monoclinic La₂AgAuIn₂Ga₄ (C2) by r²SCAN => mean distance from Au to its 5 nearest neighbours 2.647 Å, mean distance from Ag to its 5 nearest neighbours 2.646 Å
LaScGe2 (Amm2) by MACE-MPA-0 (machine-learned potential) => shear modulus (Hill average) 33.58 GPa, Young's modulus (Hill average) 86.83 GPa, Poisson's ratio (Hill average) 0.293, longitudinal speed of sound in a polycrystal 4.457 km/s, transverse speed of sound in a polycrystal 2.412 km/s, elastic Debye temperature 279.1 K
1T-hafnium disulfide (P3̄m1) by r²SCAN+rVV10 => volume 22.3 Å³ per atom
M-type lutetium tantalate (C2/c), uniaxial strain ∥ [001]: -0.5% by r²SCAN+rVV10 => energy relative to the unstrained cell 0.279 meV/atom, uniaxial stress, positive in tension -1.516 GPa
trigonal Cd₂ZnS₂Te (P3m1) by M11 => theoretical smallest direct gap 4.923 eV
rhombohedral LaClBrI (R3m) by PET-MAD-S 1.6+D3(BJ) (machine-learned potential) => lowest optical phonon at the zone centre (negative if imaginary) 69.66 cm⁻¹
monoclinic Pt₂AgAu (P2/m), +1% (001) biaxial strain by WC => density of states within about 0.2 eV of the Fermi level 0.540 states/eV per atom, mean Fermi velocity 5.738 10⁵ m/s
orthorhombic K₂PbBiSb (Ima2) by SCAN (remark: doubtful: it includes the strain energy of another functional's geometry) => formation energy -0.30 eV per atom
orthorhombic PdNiAuIn (Pmmm) by r²SCAN (remark: without LO-TO splitting) => highest zone-center phonon 197 cm⁻¹
rhombohedral boron monoselenide (BSe) (R3̄m), +0.8% (0001) biaxial strain by r²SCAN+D4 => energy relative to the unstrained cell 1.771 meV/atom, mean in-plane stress, positive in tension 2.224 GPa
tetragonal Li₂ZnGeSe₄ (I4̄2m) by TM (remark: doubtful: it includes the strain energy of another functional's geometry) => formation energy -0.76 eV per atom
In3AlP2Sb2 (P3m1), on the lattice of Ga3AlP2Sb2 by HSE => theoretical band gap 0.35 eV
tetragonal Sc₂AsO₂ (I4/mmm) by GGA-PBEsol => bulk modulus 96 GPa
trigonal Mg₉CdIn₂ (P3̄m1) by PBEsol+SOC => density of states within about 0.4 eV of the Fermi level 0.416 states/eV per atom
tetragonal WPt₂Ni (I4̄m2), at the lattice parameters of TaPt₂Ni by GGA-PBEsol => theoretical band gap 0.00 eV
alpha-lithium oxide by HSE06@PBE => theoretical band gap 6.67 eV; vs expt.: optical gap 6.6 eV (optical absorption)
cubic Ta₃NbCo₄Ge₄ (P4̄3m), uniaxially strained by +1% along [110], zero transverse strain by HSE12 => theoretical smallest direct gap 2.118 eV, energy relative to the unstrained cell 1.743 meV/atom, uniaxial stress, positive in tension 3.719 GPa
orthorhombic fluorine (F) (Fmmm), pressure: 3 GPa by HSE06+D3 (remark: doubtful: two programs disagree under rVV10) => theoretical smallest direct gap 5.519 eV
InAu2Sb (R-3m), +2.4% uniaxial strain along [1-100] by r²SCAN (remark: doubtful) => energy relative to the unstrained cell 1.474 meV/atom
Mg2Zn2Se3Te (Cm) by r²SCAN => electron effective mass 0.46 electron masses
cubic PtAg₃ (Pm3̄m), pressure: 4 GPa by r²SCAN => lattice constant a 4.015 Å, density 13.30 g/cm³, mean distance to the nearest neighbour 2.839 Å, shortest distance from Pt to its first shell of neighbours 2.839 Å, longest distance from Pt to its first shell of neighbours 2.839 Å, change in volume -2.684 %
tetragonal WZnAl₂ (I4̄m2), pressure: 15 GPa by GGA-PBEsol (remark: without LO-TO splitting) => highest zone-center phonon 410 cm⁻¹
orthorhombic CaLaCu₄ (Imm2) by HSE => formation energy -0.15 eV per atom
rhombohedral zirconium disulfide (ZrS₂) (R3̄m), +3% (0001) biaxial strain by r²SCAN+D3(BJ) => strain normal to the (0001) plane -1.926 %
CuSiPS (R3m) by GGA-PBEsol (remark: doubtful: the gap is so narrow that the bands may be crossed or inverted) => theoretical band gap 0.07 eV
cubic Cs2NaAlF6 (Fm-3m), +1% biaxial strain in the (001) plane by GGA-PBEsol => lowest optical phonon at the zone centre (negative if imaginary) 79.79 cm⁻¹
rhombohedral Ge₉Sn₅ (R3m) by r²SCAN => formation energy 0.05 eV per atom
tetragonal Ra₂AuInO₄ (P4/mmm), +1.5% biaxial strain in (110), no Poisson relaxation by HSE => mean distance to the nearest neighbour 2.277 Å, shortest distance from In to its first shell of neighbours 2.124 Å, longest distance from In to its first shell of neighbours 2.332 Å
tetragonal Pb₅SSe₄ (I4/mmm) by r²SCAN => hole mass (harmonic mean over directions) 0.139 m_e
tetragonal Fe₅MoGe₂ (P4̄m2) by r²SCAN => volume 13.0 Å³ per atom
TaWN (P4/nmm) by r²SCAN => resistivity from phonons at 300 K (in the basal plane) 9.932 μΩ cm, resistivity from phonons at 300 K (along c) 57.71 μΩ cm, electron-phonon coupling constant λ 0.442, electrons' mean free path at 300 K 15.44 nm
tetragonal Cu₂PS₄ (I4̄2m) by PET-OMat-S (machine-learned potential) => formation energy -0.25 eV per atom